Computed values

According to HSE06, YNbN2 [R-3m] has a Debye temperature derived from elastic moduli of 669.6 K.

At the optB86b-vdW level, nickel ditelluride [#58] shows a D(E) averaged from about 0.2 eV below to about 0.2 eV above E_F of 0.588 states/eV per atom.

According to LDA, InB4As5 [#44] (remark: doubtful: it includes the strain energy of another functional's geometry) has a formation energy from the elements of 0.09 eV per atom.

At the r2SCAN+rVV10 level, Cu2HfP2 [#164] (at a pressure of 4 GPa) shows a volume per atom of 14.7 A^3/atom.

According to HLE16, AgZn2AlO4 [#121] (remark: doubtful) has a hole effective mass (harmonic mean over directions) of 2.505 m_0.

According to evGW@r2SCAN, InB3N4 [#8] (under biaxial strain of -0.5% in the (001) plane) has a calculated direct gap E_g,dir of 1.815 eV.

At the PBEsol level, CdCoNiPb [#216] shows a second-order elastic constant C12 of 94.93 GPa, a second-order elastic constant C44 of 54.93 GPa, a maximum atom-resolved spin moment of 0.922 μ_B, a Poisson's ratio (Hill) of 0.352, a longitudinal sound velocity v_l (polycrystalline) of 3.617 km/s and a speed of sound (shear waves, polycrystal) of 1.728 km/s.

At the r2SCAN level, MgAl2TiO6 [#146] (-3.6% axial strain in the [0001] direction) (remark: without LO-TO splitting) shows a highest Γ-point phonon frequency of 747 1/cm.

According to PBEsol, NaAgZnSiTe4 [I-4] has a formation energy from the elements of -0.28 eV per atom.

In experiments on unstrained MoP (P-6m2), the volume is 14.35 Å³/atom (diffraction). At the r2SCAN level, molybdenum phosphide [#187] (+1.6% axial strain in the [1-100] direction) shows a volume per atom of 14.5 A^3/atom.

According to optB88-vdW, Pb3CdSe3Te [R3m] (remark: without LO-TO splitting) has a highest Γ-point phonon frequency of 141 1/cm.

At the optB88-vdW level, CoNi2 [#139] (under biaxial strain of +1% in the (001) plane) shows a D(E) averaged from about 0.2 eV below to about 0.2 eV above E_F of 1.080 states/eV per atom, an avg. Fermi velocity v_F of 3.146 10⁵ m/s, a spin polarization P close to the Fermi level of -70.95 %, a maximum atom-resolved spin moment of 1.691 μ_B, a strain energy per atom of 1.843 meV atom⁻¹ and an avg. in-plane stress (+ = tension) of 2.698 GPa.